* C$_{6}$H$_{6}$In$_{2}$F$_{2}$O$_{4}$ [P$\bar{1}$], at p = 0.5 GPa: r2SCAN+D3(BJ) lattice constant a 5.203 Å, lattice constant b 5.233 Å, lattice constant c 7.934 Å, density 3.265 g/cm³, mean distance to the nearest neighbour 1.227 Å, shortest distance from C to its first shell of neighbours 1.084 Å
* Au$_{2}$AgSn$_{4}$ [R$\bar{3}$m], at p = 4.5 GPa: r²SCAN lattice constant a 4.471 Å, lattice constant c 27.68 Å, density 10.15 g/cm³, mean distance to the nearest neighbour 2.778 Å, shortest distance from Ag to its first shell of neighbours 2.743 Å, longest distance from Ag to its first shell of neighbours 2.895 Å
* La$_{2}$SbSe [Fd$\bar{3}$m]: PET-MAD-S 1.6 (machine-learned potential) volume 31.7 Å³/atom
* NpGa3 [Pm-3m]: GGA-PBEsol lattice constant a 4.185 Å, density 10.11 g/cm³, mean distance to the nearest neighbour 2.959 Å
* Zr2Co2Ag [Immm]: PET-OMat-S (machine-learned potential) volume 16.6 Å³/atom
* Co2PtMn [Pmmm]: GGA-PBEsol (remark: not the ground state; doubtful) magnetocrystalline anisotropy (positive for an easy axis) -0.358 meV/atom, magnetocrystalline anisotropy per volume (positive for an easy axis) -4.965 MJ/m³
* CrFeIr$_{2}$ [P2/m]: GGA-PBEsol volume 12.4 Å³/atom
* LiLa$_{2}$RuO$_{6}$ [C2/m]: HSE volume 12.1 Å³/atom; vs experiment: LiLa2RuO6 (P21/c): volume 12.20 Å³/atom (diffraction)
* Sr2Zn3Ga4Si [P-4m2]: WC (remark: doubtful: it includes the strain energy of another functional's geometry) energy of formation -0.37 eV/atom
* FeSi$_{5}$ [I4/mcm], -2% equibiaxial strain in (001): r2SCAN+rVV10 calculated band gap 0.00 eV
* B$_{5}$PAs$_{2}$Sb$_{2}$ [I$\bar{4}$m2]: WC hole mass (harmonic mean over directions) 0.233 m_e
* ZrRuCo$_{4}$ [F$\bar{4}$3m], -2% equibiaxial strain in (001): GGA-PBEsol density of states within about 0.2 eV of the Fermi level 1.130 states/eV per atom, spin polarisation near the Fermi level -53.08 %, largest spin moment on one atom 1.415 μB, mean in-plane stress, positive in tension -7.024 GPa
* HgIrLi$_{2}$ [I4/mmm]: SG4 density of states within about 0.2 eV of the Fermi level 0.391 states/eV per atom
* AuCu$_{2}$Al [P2$_{1}$/m]: PET-OMAD-S (machine-learned potential) shear modulus (Hill average) 30.33 GPa, Young's modulus (Hill average) 84.59 GPa, energy relative to the P4/mmm structure 27.85 meV/atom, Poisson's ratio (Hill average) 0.395, longitudinal speed of sound in a polycrystal 4.035 km/s, transverse speed of sound in a polycrystal 1.683 km/s
* CrCo$_{2}$NiN [P4/mmm]: SevenNet-l3i5 (machine-learned potential) elastic constant C44 34.51 GPa, Poisson's ratio (Hill average) 0.378, longitudinal speed of sound in a polycrystal 5.786 km/s, transverse speed of sound in a polycrystal 2.566 km/s, elastic Debye temperature 396.8 K
* Ni$_{3}$P$_{2}$ [P$\bar{4}$m2], uniaxial strain ∥ [100]: +3%: r²SCAN density of states within about 0.2 eV of the Fermi level 0.724 states/eV per atom, energy relative to the unstrained cell 3.427 meV/atom, uniaxial stress, positive in tension 2.533 GPa
* MgCdGe [F$\bar{4}$3m], uniaxial strain ∥ [111]: +0.75%: r²SCAN energy relative to the unstrained cell 0.356 meV/atom, uniaxial stress, positive in tension 0.693 GPa
* KNbO3 [Amm2], at 2.5 GPa: PET-OMAD-S+D3(BJ) (machine-learned potential) volume 12.4 Å³/atom; vs experiment: KNbO3 (Amm2) at ambient pressure: volume 12.94 Å³/atom (diffraction)
* In$_{6}$Ga$_{2}$N [Fm$\bar{3}$m]: MACE-MPA-0 (machine-learned potential) (remark: without LO-TO splitting) top optical phonon 161 cm-1
* Y$_{2}$SSe$_{2}$ [R3m]: r2SCAN+D3(BJ) mean electron mass 0.72 m_e
* beta-acetonitrile (C2H3N) [Cmc21], +3% uniaxial strain along [010]: HSE06+D3 calculated band gap 8.15 eV
* h-boron nitride, uniaxial strain ∥ [1$\bar{1}$00]: -1.2%: GFN1-xTB (tight binding) calculated band gap 3.38 eV; vs experiment: unstrained BN (hexagonal, P63/mmc): band gap 5.96 eV (indirect)
* auricupride (AuCu$_{3}$), +3.6% shear deformation between [001] and [110]: EAM (force field) energy relative to the unstrained cell 4.125 meV/atom, shear stress 2.831 GPa
* NiAgCu$_{6}$ [P2/m]: HSEsol+SOC density of states within about 0.2 eV of the Fermi level 0.237 states/eV per atom
* LaCuO3 [Pm-3m]: PBEsol+SOC density of states within about 0.2 eV of the Fermi level 0.229 states/eV per atom
* BiMoN3 [Ama2]: vdW-DF3-opt2 hole mass (harmonic mean over directions) 0.461 m_e
* Pt$_{3}$AgAu [P1]: PET-MAD-S 1.6 (machine-learned potential) transverse speed of sound in a polycrystal 1.589 km/s, elastic Debye temperature 211.7 K
* B$_{6}$As$_{5}$Sb [Pm]: GFN1-xTB (tight binding) volume 13.6 Å³/atom
* Sc$_{6}$S [P$\bar{3}$1m]: MS2 density of states within about 0.2 eV of the Fermi level 1.250 states/eV per atom
* C$_{10}$H$_{4}$F$_{3}$NO$_{2}$S [P2$_{1}$/c], at p = 8 GPa: LDA (remark: doubtful) hole mass (harmonic mean over directions) 4.578 m_e
* CaLa$_{2}$RhO$_{6}$ [R$\bar{3}$]: r²SCAN net moment 0.10 μB/atom
* K$_{2}$HgGeSe$_{4}$ [I$\bar{4}$2m]: HSE calculated band gap 2.54 eV